First-principles data

rev-vdW-DF2 predicts that Ge8SSe7 (Pm) (+1.2% uniaxial strain parallel to [010]) has a largest Se–ligand distance in the first coordination shell of 2.621 Å and an average transverse strain of -0.521 %. GGA-PBEsol predicts that Sn3GeO8 (C2/m) (-1.5% uniaxial strain parallel to [100]) has an orientationally averaged effective hole mass (harmonic average) of 5.288 m_0. GGA-PBEsol gives AlNbO4 (P-4m2) (12 GPa) a volume per atom of 9.2 Å³ per atom. GGA-PBE gives TaTi3Si2Ge2 (Pmmm) (+3% uniaxial strain parallel to [010]) a volume per atom of 16.0 Å³ per atom. r²SCAN gives beta-tridymite SiO2 (P63/mmc) (biaxially strained by -0.8% in the (10-10) plane) a calculated minimum direct band gap of 6.052 eV. Experimentally, unstrained SiO2 (P42/mnm) has an optical gap of 8.75 eV (single crystal, 290 K, optical absorption threshold). r²SCAN gives cubic HfB a ρ_calc of 11.20 g/cm³, a mean nearest-neighbour distance of 2.412 Å, an a of 4.824 Å and a mean bond length between the B site and its 6 nearest neighbours of 2.412 Å. Measurements on HfB (Fm-3m) find a density of 12.8 g/cm³ (cubic B1, theoretical, from lattice) and a = 4.62 Å (NaCl type (B1), phase has wide homogeneity range, X-ray diffraction). PET-OMAD-S (machine-learned potential) predicts that half-Heusler TiPtGe (F-43m) (remark: without LO-TO splitting) has a highest Γ-point phonon frequency of 245 1/cm. HSE06@PBE predicts that KLaSn2O6 (Fm-3m) has a calculated minimum direct band gap of 2.812 eV. GGA-PBE gives VSnS4 (Cmmm) an average DOS within approximately ±0.2 eV of the Fermi level of 0.366 states/eV per atom, a spin polarization P close to the Fermi level of 67.59 % and a highest spin magnetic moment among all atomic sites of 1.106 μB. DFT-LDA predicts that TiP (Fm-3m) (initial space group C2/m) has a formation energy of -1.25 eV/atom. In experiments on TiP (hexagonal, P63/mmc), the formation enthalpy is -283 kJ/mol (298 K). GGA-PBE gives HfTa3Si2Ge2 (Pm) (3 GPa) a volume per atom of 16.2 Å³ per atom. GGA-PBEsol gives YScN2 (P4/mmm) ([110] axis strained by +2%, remaining dimensions unchanged) a strain energy per atom of 5.322 meV per atom and a uniaxial tensile stress (negative in compression) of 6.571 GPa.